Simulation summary

PET-OMat-S (machine-learned potential) run on Ga₃P₂As in I4̄m2, #119 finished: volume per atom = 21.8 A^3/atom
DFT-PBE run on rock-salt strontium telluride, at 2 GPa finished: calculated Eg (direct) = 2.305 eV; vs lab value: SrTe (Fm-3m) at ambient pressure: smallest direct gap 3.6 eV (optical spectroscopy)
DFT-PBEsol run on CuZnP in F4̄3m, #216 finished: electronic density of states near the Fermi level (within about 0.2 eV) = 0.056 states/eV per atom, G_Hill = 36.66 GPa, Hill Young's modulus EH = 99.04 GPa, second-order elastic constant C11 = 142.8 GPa, second-order elastic constant C12 = 94.39 GPa, second-order elastic constant C44 = 48.41 GPa
DFT-PBEsol run on Hf₂MgB₆ in R3̄m, #166 finished: heat of formation = -0.72 eV/atom
DFT-PBEsol run on zirconium disilicide (ZrSi₂) in Fddd, #70, on the lattice of TiSi2 finished: electronic density of states near the Fermi level (within about 0.2 eV) = 0.316 states/eV per atom, direction-averaged ωp = 5.719 eV, orientationally averaged ρλ figure of merit = 11.91 10⁻¹⁶ Ω m²
DFT-PBE run on CsCl-type YCu finished: electronic density of states near the Fermi level (within about 0.2 eV) = 0.602 states/eV per atom, mean Fermi velocity ⟨vF⟩ = 5.688 10⁵ m/s
DFT-PBEsol run on Ti₂TaNbC₄ in P4/mmm, #123, on the lattice of Hf2TaNbC4 finished: phonon-limited in-plane resistivity ρab at 300 K = 25.36 μΩ-cm, phonon-limited electrical resistivity ρc at 300 K = 41.96 μΩ-cm, electron-phonon coupling constant λ = 0.617, electron mean free path at 300 K = 4.389 nm
DFT-PBEsol run on Sc3GaN4 in I4/mmm finished: calculated band-gap energy = 0.44 eV